DFT (r2SCAN) predicts that MoSi2-type CuZr2 has a formation energy per atom of -0.1 eV per atom. Experiment gives it a formation enthalpy of -33 kJ/mol (by calorimetry).
MACE-MPA-0 (machine-learned potential) gives ZnCd3S3Se (Amm2) a formation energy per atom of -0.7 eV per atom.
DFT (r2SCAN) predicts that Lu3TaO7 (C2221) (remark: doubtful: it includes the strain energy of another functional's geometry) has a formation energy per atom of -3.7 eV per atom.
SevenNet-0 (machine-learned potential) predicts that Cs2PbCdCl6 (P4/mmm) has a formation energy per atom of -1.6 eV per atom.
PET-OMat-S+D3(BJ) (machine-learned potential) predicts that In2PSb (P3m1) has a formation energy per atom of 0.0 eV per atom.
WC predicts that Y2TaNbO8 (C2) (remark: doubtful: it includes the strain energy of another functional's geometry) has a formation energy per atom of -3.3 eV per atom.
PW91 predicts that NaMo3Se3 (P63/m) (remark: doubtful: it includes the strain energy of another functional's geometry) has a formation energy per atom of -0.6 eV per atom.
DFT (PBEsol) predicts that PdPt5Ge3 (Amm2) has a formation energy per atom of -0.4 eV per atom.
SCAN predicts that Na3LiV4O12 (C2) (remark: doubtful: it includes the strain energy of another functional's geometry) has a formation energy per atom of -2.6 eV per atom.
PBE+D3(BJ) predicts that a two-dimensional structure of ZnI2O6 (P3) (1-layer) has a formation energy per atom of -0.5 eV per atom.
AM05 gives Hf3C2N (Immm) (remark: doubtful: it includes the strain energy of another functional's geometry) a formation energy per atom of -1.4 eV per atom.
PET-OMat-S (machine-learned potential) predicts that ZnIn3Se3S (Pm-3m) has a formation energy per atom of -0.4 eV per atom.
r²SCAN+D3(BJ) predicts that W3S3TeSe2 (Cm) has a formation energy per atom of -0.7 eV per atom.
DFT (PBE) gives BaHfSbBi (R3m) a formation energy per atom of -0.6 eV per atom.
DFT (PBE) gives CdZn4Se5 (I-4m2) (remark: doubtful: it includes the strain energy of another functional's geometry) a formation energy per atom of -0.6 eV per atom.
DFT (PBEsol) predicts that K4PbI6 (Pbam) has a formation energy per atom of -1.4 eV per atom.
SevenNet-l3i5+D3(BJ) (machine-learned potential) predicts that In5GaSe6 (Cm) has a formation energy per atom of -0.5 eV per atom.
DFT (PBE) gives Na3PSe4 (P-421c) a formation energy per atom of -0.8 eV per atom.
MACE-MPA-0 (machine-learned potential) gives Sr2HfTiO6 (P4/mmm) a formation energy per atom of -3.4 eV per atom.
DFT (PBEsol) predicts that CaF2-type PtAl2 has a formation energy per atom of -0.9 eV per atom. Experimentally, it has a formation enthalpy of -252 kJ/mol (quoted from the de Boer and Pretorius compilations).
PET-OMAD-S (machine-learned potential) predicts that In3Ga2P3As2 (Imm2) has a formation energy per atom of -0.2 eV per atom.
PET-OMat-S+D3(BJ) (machine-learned potential) predicts that YGaAlN3 (Cc) has a formation energy per atom of -1.3 eV per atom.
DFT (LDA) predicts that GaAlAsSb (P3m1) (remark: doubtful: it includes the strain energy of another functional's geometry) has a formation energy per atom of -0.2 eV per atom.
DFT (PBEsol) predicts that PtPdSi2 (Pmc21) has a formation energy per atom of -0.7 eV per atom.